First-principles data

| formula | space group | experimental value | theory | remark | result |
|---|---|---|---|---|---|
| InTe | P-6m2 | InTe (tetragonal TlSe-type, I4/mcm): band gap 0.4 eV (77 K, scanning tunnelling spectroscopy) | HSE06@PBE | - | theoretical smallest direct gap 0.722 eV |
| hexagonal TaTe<sub>2</sub> (tantalum(IV) telluride) | P6<sub>3</sub>/mmc | - | PBE+D3(BJ) | without LO-TO splitting | highest zone-center phonon 221 cm⁻¹ |